DFT results

With PET-OMAD-S (machine-learned potential), we obtain for Rh2CdMgN2 (space group P4/mmm, No. 123) a formation energy from the elements of 0.04 eV atom⁻¹.
With PBEsol, we obtain for LiNaRb2Se2 (space group P-4m2, No. 115) a hole eff. mass (directional harmonic avg.) of 1.011 m0, a Hill shear modulus of 11.78 GPa, a Young's modulus (Voigt–Reuss–Hill average) of 30.11 GPa, an elastic modulus C11 of 40.51 GPa and an elastic modulus C12 of 11.44 GPa.
With DD-r2SCANH, we obtain for RbNaCdSnCl6 (space group R3) a calculated min. direct gap of 5.008 eV.
With HSE06, we obtain for VMnSe4 (space group P2/m, No. 10) a calculated VBM–CBM gap of 0.00 eV.
Calculations on Nb4Se3S5 (space group Cm, No. 8) with HSE06+D3(BJ) yield an electronic density of states near the Fermi level (within about 0.4 eV) of 0.406 states/eV per atom and an energy of mixing ΔE_mix (reference states: NbSe2 and NbS2, both in space group P-3m1) of 1.078 meV per atom.
With optB86b-vdW, we obtain for MgZrPtAg (space group F-43m) an electronic density of states near the Fermi level (within about 0.2 eV) of 0.708 states/eV per atom and an average Fermi velocity of 4.163 10⁵ m/s.
Calculations on GaPbTlF6 (space group P3, No. 143) with r²SCAN yield an elastic modulus C13 of 9.59 GPa, an elastic modulus C33 of 15.33 GPa, an elastic modulus C44 of 13.95 GPa, a Poisson's ratio from the Hill-averaged bulk and shear moduli of 0.233, a polycrystalline P-wave velocity of 2.301 km/s and a speed of sound (shear waves, polycrystal) of 1.357 km/s.
Calculations on Ir2Fe (space group P-3m1, No. 164) with HISS yield a magnetization M of 1.61 Bohr magnetons per atom.
With rVV10, we obtain for PtSn2Zr2S10 (space group P-3m1, No. 164) an atomic volume of 22.5 A^3/atom.
Calculations on In6Si5 (space group R-3c, No. 167) with PBEsol (remark: without LO-TO splitting) yield a highest-frequency Γ mode without LO–TO splitting of 405 cm⁻¹.
Calculations on sphalerite-type cadmium(II) telluride (under biaxial strain of +2% in the (110) plane) with PBEsol yield an atomic volume of 34.9 A^3/atom. Measurements on unstrained CdTe (F-43m) find a volume of 34.01 Å³/atom (diffraction).
Calculations on SnCuCa (space group P4/nmm, No. 129) with HISS+SOC yield an atomic volume of 23.6 A^3/atom.
Calculations on BiSb3S4Te2 (space group Cm) with DD-RSH-CAM yield a calculated VBM–CBM gap of 0.88 eV.
Calculations on Ga2AlP3 (space group P3m1) with PBEsol+D3(BJ) yield a calculated min. direct gap of 1.974 eV.
Calculations on YSc2N3 (space group Pmmn, No. 59) with r²SCAN (remark: doubtful) yield an electron band mass of 0.22 m0.
With r²SCAN, we obtain for Pb2SnCGe2 (space group I-4m2, No. 119) (under +5.4% shear between [001] and [110]) (remark: without LO-TO splitting) a highest-frequency Γ mode without LO–TO splitting of 416 cm⁻¹.
Calculations on SnAlSbTe4 (space group R3m, No. 160) with r2SCAN+rVV10 yield an electronic density of states near the Fermi level (within about 0.2 eV) of 0.084 states/eV per atom.
Calculations on SnAu3MnMg (space group R3m, No. 160) with PBEsol+DMFT (remark: not the ground state) yield a maximum long-time d-shell magnetic moment in the paramagnetic phase of 3.783 Bohr magnetons and a largest instantaneous d-electron local moment of 3.864 Bohr magnetons.
Calculations on Cd2SSe (space group I41/amd, No. 141) (under biaxial strain of +1.5% in the (001) plane) with r²SCAN yield a lowest optical-branch frequency at the BZ center (negative for an imaginary mode) of 39.15 cm⁻¹.
With LDA, we obtain for AlIn3P2AsSb (space group P1) (-1% uniaxial strain along [010]) a calculated VBM–CBM gap of 0.33 eV.
Calculations on Pd2W (space group Immm, No. 71) with r²SCAN yield a lowest optical-branch frequency at the BZ center (negative for an imaginary mode) of 116.5 cm⁻¹.
Calculations on Zn3HgMg2S6 (space group P3m1, No. 156) with PBEsol yield an electron band mass of 0.16 m0.
With rVV10, we obtain for SnSbTe3 (space group P21/m, No. 11) an electronic density of states near the Fermi level (within about 0.2 eV) of 0.514 states/eV per atom, a Hill shear modulus of 9.52 GPa, a Young's modulus (Voigt–Reuss–Hill average) of 26.13 GPa and a Poisson's ratio from the Hill-averaged bulk and shear moduli of 0.372.
Calculations on ZnMg3O4 (space group C2/m, No. 12) (under biaxial strain of -0.8% in the (010) plane) with PBEsol+D3(BJ) yield a calculated VBM–CBM gap of 3.30 eV.
With PBEsol, we obtain for Zr2RuSi2 (space group Immm) a Debye temperature from elastic constants of 499.8 K.
With HSE06+D3(BJ), we obtain for TaMoSe4 (space group P-6m2, No. 187) a calculated VBM–CBM gap of 0.00 eV.
With r²SCAN, we obtain for beta-Ga2O3 (space group C2/m) (+1.5% biaxial strain in the (010) plane) (remark: without LO-TO splitting) a highest-frequency Γ mode without LO–TO splitting of 736 cm⁻¹. When unstrained Ga2O3 (beta (monoclinic), C2/m) is measured, the highest zone-centre phonon is 766.2 cm⁻¹ (single crystal, Raman spectroscopy).
Calculations on AgIrMg4Ge2 (space group P-6m2, No. 187) with LDA yield a calculated VBM–CBM gap of 0.00 eV.
Calculations on Cs3Ag2Cl2Br3 (space group I4/mmm) (+2% uniaxial strain along [110]) with r2SCAN+SOC yield an atomic volume of 37.8 A^3/atom.
With LDA, we obtain for GaOF (space group R3m, No. 160) (at 6 GPa) a lowest optical-branch frequency at the BZ center (negative for an imaginary mode) of 241.2 cm⁻¹.
Calculations on ZrNiSi4 (space group R-3m) with PBEsol (remark: without LO-TO splitting) yield a highest-frequency Γ mode without LO–TO splitting of 417 cm⁻¹.
Calculations on SnGeSSe (space group R3m) (+1.5% biaxial strain in the (0001) plane) with r²SCAN yield a strain perpendicular to the (0001) plane of -2.588 %.